DFT results

Compound	Space group	expt.	Functional	Remark	Result
SrCrCoPdP₃	#99	-	r2SCAN	-	highest magnetic moment on any atom 2.78 μ_B; μ_0M 0.00 T; abs((N_↑ − N_↓)/(N_↑ + N_↓)) at E_F 0.00 %; energetic preference for ferromagnetism over the lowest-lying alternative ordering -149 meV per magnetic atom
Mg₂ZrAu	#123	-	r2SCAN	the magnetic order is undecided	highest magnetic moment on any atom 0.52 μ_B; μ_0M 0.00 T; abs((N_↑ − N_↓)/(N_↑ + N_↓)) at E_F 0.00 %; energetic preference for ferromagnetism over the lowest-lying alternative ordering -2 meV per magnetic atom
beta-chromic phosphate	#63	ordered moment = 2.55 μB (for Cr, 5 K, powder neutron diffraction)	r2SCAN+U	-	highest magnetic moment on any atom 2.41 μ_B; μ_0M 0.00 T; energetic preference for ferromagnetism over the lowest-lying alternative ordering -7 meV per magnetic atom
SrCe5Ni3	R-3m	-	r2SCAN	-	highest magnetic moment on any atom 0.66 μ_B; μ_0M 0.00 T; abs((N_↑ − N_↓)/(N_↑ + N_↓)) at E_F 2 %; energetic preference for ferromagnetism over the lowest-lying alternative ordering -21 meV per magnetic atom